DFT-LDA predicts that Cd2AsBr in R3m (on the lattice of Cd2AsI) (remark: without LO-TO splitting) has a top zone-centre optical mode of 213 cm^-1.
LDA (VWN) gives SnW2MoS8 in P3m1 (-3% [11-20] uniaxial strain) a theoretical band gap of 0.00 eV.
DFT (PBEsol) gives Ge7Sn5 in R3 an electronic density of states near the Fermi level (within about 0.4 eV) of 0.102 states/eV per atom.
In experiments on InSb (F-43m), the Knoop hardness is 2.2 GPa, the longitudinal speed of sound is 3.66 km/s (298 K), the transverse speed of sound is 1.91 km/s (293 K) and the Debye temperature is 208 K (from elastic constants). In experiments on InSb (sphalerite, F-43m), the Poisson's ratio is 0.27. DFT (PBEsol) gives wurtzite indium antimonide (remark: doubtful) an elastic stiffness constant C44 of 16.23 GPa, a VRH Poisson's ratio of 0.300, a Vickers hardness (empirical model) of 2.985 GPa, an aggregate compressional wave velocity VP of 3.492 km/s, a transverse sound velocity vt of the polycrystalline aggregate of 1.867 km/s and a θD from elastic constants of 190.5 K.
DFT-LDA gives an ultrathin sheet of Ga (gallium) a work function of 4.28 eV.
mBJ predicts that rhombohedral potassium hexafluoroarsenate (+1.5% [11-20] uniaxial strain) has a theoretical smallest direct gap of 7.939 eV.
PET-OMat-S (machine-learned potential) predicts that Mo2Re2S7Se in P3m1 (remark: doubtful: it includes the strain energy of another functional's geometry) has an E_f of -0.54 eV/atom.
DFT (r2SCAN) gives rock salt magnesium sulfide (strained +3.6% in shear between [001] and [110]) a hole conductivity effective mass (directional harmonic mean) of 0.533 m_0, an E(ε) − E(0) of 4.293 meV atom⁻¹ and a tangential stress of 2.172 GPa.
SevenNet-l3i5 (machine-learned potential) gives GeIn2S2Te2 in Imm2 an E_f of -0.24 eV/atom.
DFT (PBEsol) gives VNbO4 in Cmmm an electronic density of states near the Fermi level (within about 0.2 eV) of 0.571 states/eV per atom, a spin polarisation in the vicinity of the Fermi level of 82.51 % and a maximum site-projected spin moment of 1.189 μB.
GFN1-xTB (tight binding) gives Ti3C2 MXene in P63/mmc (at 2 GPa) a mean atomic volume of 12.1 Å³ per atom.
DFT-LDA gives Pb2ZrSnO6 in I4/m a mean atomic volume of 13.5 Å³ per atom.
SCAN predicts that In5BN6 in P31m has a hole conductivity effective mass (directional harmonic mean) of 0.162 m_0.
DFT (r2SCAN) gives CsSnClIBr in P4/mmm (+1.2% [100] uniaxial strain) (remark: doubtful) an E(ε) − E(0) of 0.712 meV atom⁻¹.
r2SCAN+rVV10 gives Cu2TlGaS4 in I-4 (remark: doubtful: the gap is so narrow that the bands may be crossed or inverted) a theoretical smallest direct gap of 0.092 eV.
Measurements on Pd3Fe (Pm-3m) find a = 3.851 Å (cP4, L1_2 type). DFT (PBE) gives L12 Pd3Fe a length of lattice vector a of 3.888 Å, a density of 10.60 g/cc and an average nearest-neighbor distance of 2.749 Å.
DFT (PBE) gives an ultrathin sheet of GeSb2Se2Te2 (remark: doubtful: it includes the strain energy of another functional's geometry) an E_f of -0.16 eV/atom.
LDA (VWN) predicts that SnGeO2 in P4/nmm (+1.5% equibiaxial strain in (001)) has a theoretical band gap of 1.03 eV.
DFT (PBEsol) gives La2Lu2N3F3 in Pm (+2% equibiaxial strain in (001)) an effective mass of electrons of 0.72 m_0.
SevenNet-l3i5 (machine-learned potential) predicts that Cr2MoO9 in Cmmm has a mean atomic volume of 14.1 Å³ per atom.
MACE-MPA-0+D3(BJ) (machine-learned potential) gives Ga2TeSe in R3m (-2.25% equibiaxial strain in (0001)) (remark: without LO-TO splitting) a top zone-centre optical mode of 274 cm^-1.
DFT (PBE) predicts that SnSi3Ge4 in P3m1 (+3.6% equibiaxial strain in (0001)) has an E(ε) − E(0) of 28.10 meV atom⁻¹ and a direction-averaged in-plane stress σip (positive for tension) of 4.885 GPa.
DFT-LDA predicts that Ta4NiAl11 in C222 (-1% equibiaxial strain in (001)) has a theoretical band gap of 0.00 eV.
Experiment gives WMoS2Se2 (alloy, P63/mmc) an optical gap of 1.74 eV (nanostructure, UV-Vis absorbance). rev-vdW-DF2 gives WMoS2Se2 in P-6m2 (under biaxial strain of +3% in the (0001) plane, other dimensions fixed) (remark: doubtful: the gap is so narrow that the bands may be crossed or inverted) a theoretical smallest direct gap of 0.227 eV.